- B2 VRu: r2SCAN+rVV10 magnetization M 0.40 μB per atom
- D022-TiGa3 (space group I4/mmm): r2SCAN+rVV10 maximum plasma frequency over all directions 5.01 eV, plasma frequency spread Δω_p (max − min) 0.49 eV
- ZnAl (space group P6₃/mmc, #194): DFT (r2SCAN) enthalpy of formation 0.03 eV atom⁻¹
- Ac₂Al₂I (space group P-3m1, #164): r2SCAN+rVV10 crystal density 5.97 g/cm^3, cohesive energy 4.09 eV atom⁻¹
- Heusler Co2FeIn (space group Fm-3m): DFT (r2SCAN) atomic volume 13.1 Å³/atom [experiment: volume = 11.67 Å³/atom (diffraction)]
- Y₅Ac₄Rh₃Au₃ (space group R3, #146): DFT (r2SCAN) magnetization M 0.00 μB per atom
- NbBeB (space group P-6m2, #187): DFT (r2SCAN) electrical resistivity at 300 K 15.5 μΩ·cm
- PbTeS3 (space group P212121), temperature: 300: DFT (r2SCAN) maximum directional lattice thermal conductivity at 300 K from the Boltzmann transport equation with r2SCAN 0.45 W/(m K), worst-direction phonon thermal conductivity k_ph at 300 K (Boltzmann transport, r2SCAN) 0.37 W/(m K), anisotropy factor κ_lat(max)/κ_lat(min) at T = 300 K from the BTE with the r2SCAN meta-GGA 1.24, κ_L (avg., isotopically pure, 300 K, r2SCAN-BTE) 0.41 W/(m K), mean phonon Γ/ω (r2SCAN, 300 K) 7.7 %, off-diagonal share of κ_lat at 300 K with the r2SCAN meta-GGA 49 %
- NaAlF₄ (space group R-3m, #166): DFT (r2SCAN) enthalpy of formation -3.55 eV atom⁻¹
- MgAlSi (space group Pnma, #62): DFT (PBEsol) atomic volume 17.5 Å³/atom
- pseudowollastonite-type SrGeO₃ (space group C2/c, #15), gap: G0W0: the Bethe-Salpeter equation (on r2SCAN's bands, from G0W0's gap) theoretical optical gap (first bright exciton, based on the G₀W₀ band gap) 5.88 eV
- Fe₈Al₃B₆ (space group Cmmm, #65): DFT (r2SCAN) enthalpy of formation -0.25 eV atom⁻¹
- LiLu(CN₂)₂ (space group C2/m, #12): hybrid DFT (HSE06) theoretical lowest direct bandgap 4.99 eV
- Ca₃GeS₄ (space group R3m, #160), start: r²SCAN: GW (G0W0@r2SCAN) theoretical E_gap 2.03 eV
- Li₂PbSn (space group I4/mmm, #139): DFT (r2SCAN) enthalpy of formation -0.30 eV atom⁻¹
- Cs3CdH5 (space group I4/mcm): r2SCAN+rVV10 magnetization M 0.00 μB per atom
- CaGa₂N₂ (space group P6₃/mmc, #194): DFT (r2SCAN) crystal density 5.23 g/cm^3, E_hull (compound itself excluded from the hull) 9 meV atom⁻¹, cohesive energy 4.24 eV atom⁻¹
- PdPtCuGa (space group P4/nmm, #129): DFT (r2SCAN) enthalpy of formation -0.51 eV atom⁻¹
- K2NbO3(OH) (space group P1): DFT (r2SCAN) crystal density 3.53 g/cm^3, E_hull (compound itself excluded from the hull) 9 meV atom⁻¹, cohesive energy 4.99 eV atom⁻¹
- Tl₃PO₃S (space group P6₃, #173): r2SCAN+rVV10 mean refractive index change per unit pressure 110.16 10⁻³ per GPa, maximum acousto-optic figure of merit M_2 for longitudinal waves 461.4 10⁻¹⁵ s³/kg, maximum n⁷p²/(ρv) for Brillouin scattering 2728.6 10⁻⁹ m² s/kg
- Ra₂CaCl₆ (space group P-62m, #189): r2SCAN+rVV10 ε_s 10.4
- AgZn₄Te₄Br (space group Cm, #8): r2SCAN+rVV10 magnetization M 0.00 μB per atom
- SrPbI4 (space group P2/c): r2SCAN+rVV10 crystal density 5.26 g/cm^3, E_hull (compound itself excluded from the hull) 45 meV atom⁻¹, cohesive energy 3.10 eV atom⁻¹
- LiCuS (space group P6₃/mmc, #194): r2SCAN+rVV10 enthalpy of formation -0.79 eV atom⁻¹
- Ba₄AsNTe (space group I4mm, #107): r2SCAN+rVV10 enthalpy of formation -1.35 eV atom⁻¹
- LuYRh₂ (space group P4/mmm, #123): DFT (r2SCAN) crystal density 10.15 g/cm^3, E_hull (compound itself excluded from the hull) 5 meV atom⁻¹, cohesive energy 5.77 eV atom⁻¹, DOS at the Fermi level 0.36 per eV per atom
- HgPt₄S₅ (space group C2/c, #15): r2SCAN+rVV10 lowest optical phonon frequency at Γ 23 cm⁻¹, max. Gamma-point phonon frequency (incl. LO/TO splitting) 462 cm⁻¹
- Li₄P₂S₆ (space group P-31m, #162): DFT (r2SCAN) crystal density 2.22 g/cm^3, E_hull (compound itself excluded from the hull) -41 meV atom⁻¹, cohesive energy 3.59 eV atom⁻¹
- Bi₂MgI₂ (space group P-3m1, #164): r2SCAN+rVV10 crystal density 6.26 g/cm^3, E_hull (compound itself excluded from the hull) 50 meV atom⁻¹, cohesive energy 2.65 eV atom⁻¹
- NaBa₂As (space group R-3m, #166): hybrid DFT (HSE06) theoretical E_gap 0.00 eV
- HgGa₃ (space group R-3m, #166): DFT (PBEsol) crystal density 8.86 g/cm^3, DOS at the Fermi level 0.35 per eV per atom
- La₃ThO₄F₅ (space group P-43m, #215): DFT (r2SCAN) enthalpy of formation -4.17 eV atom⁻¹